Simulation summary

compound; space group; system; functional; remark; highest-frequency Γ mode without LO–TO splitting [1/cm]; experiment
2H-tin disulfide; -; (10-10) in-plane biaxial strain of -1.6%; r2SCAN+D3(BJ); without LO-TO splitting; 349; unstrained SnS2 (P-3m1): highest zone-centre phonon 339 cm⁻¹ (single crystal, room-temperature far-infrared reflectivity)
AgBS2; I-42d; -; PET-OMat-S+D3(BJ) (machine-learned potential); without LO-TO splitting; 651; -
cesium potassium hydride CsK3H4; I4/mmm; (001) in-plane biaxial strain of +0.8%; PBEsol; without LO-TO splitting; 689; -
Hf2SnTe3H6; Cm; -; PET-OMAD-S (machine-learned potential); without LO-TO splitting; 1214; -
WC-type zirconium monosulfide; -; (10-10) in-plane biaxial strain of +2%; GFN1-xTB (tight binding); without LO-TO splitting; 194; -
SnGe5Si2; R3m; -; r2SCAN; without LO-TO splitting; 465; -
Al4Se4BrClI2; P1; -; rVV10; without LO-TO splitting; 500; -
PS2; C2; -; rVV10; without LO-TO splitting; 468; -
dinickel boride; I4/mcm; at 8 GPa; CHGNet 0.3.0 (machine-learned potential); without LO-TO splitting; 431; -
CaAgPO4; I-4; -; r2SCAN+D3(BJ); without LO-TO splitting; 1015; -
indium chromium oxide InCrO2; R-3m; (11-20) in-plane biaxial strain of +1%; r2SCAN; without LO-TO splitting; 594; -
LiIBr2; P63/mmc; -; PBEsol; without LO-TO splitting; 257; -
intermetallic MoPt3; Pmmn; -; r2SCAN; without LO-TO splitting; 195; -
BaZn2GeSn; I4mm; -; SevenNet-0 (machine-learned potential); without LO-TO splitting; 140; -
Ga2MoWO8F2; P-4m2; -0.8% uniaxial strain along [100]; PET-OMat-S+D3(BJ) (machine-learned potential); without LO-TO splitting; 968; -
Cs4HCl2Br; P2/m; -; r2SCAN; without LO-TO splitting; 419; -
aluminum tantalum carbide Al2TaC3; P-3m1; -; PET-OMat-S (machine-learned potential); without LO-TO splitting; 666; -
chalcopyrite cadmium silicon arsenide; I-42d; -; HISS; without LO-TO splitting; 411; -
Hg2OS; Cm; -; SevenNet-l3i5 (machine-learned potential); without LO-TO splitting; 373; -
hafnium zirconium nickel silicide HfZrNiSi3; Amm2; -; HSE06; without LO-TO splitting; 383; -
α-germanium telluride; -; strained +1.8% in shear between [11-20] and [1-100]; PBEsol; without LO-TO splitting; 124; unstrained GeTe (rhombohedral, R3m): highest zone-centre phonon 122 cm⁻¹ (A1 mode, Raman)
Mg2Zn3Te5; I-4m2; +1.5% uniaxial strain along [110]; PBEsol; without LO-TO splitting; 298; -
zirconium nickel arsenide ZrNi5As; P4/mmm; -; PET-OMat-S (machine-learned potential); without LO-TO splitting; 278; -
CdAt2; R-3m; at 2 GPa; optB88-vdW; without LO-TO splitting; 126; -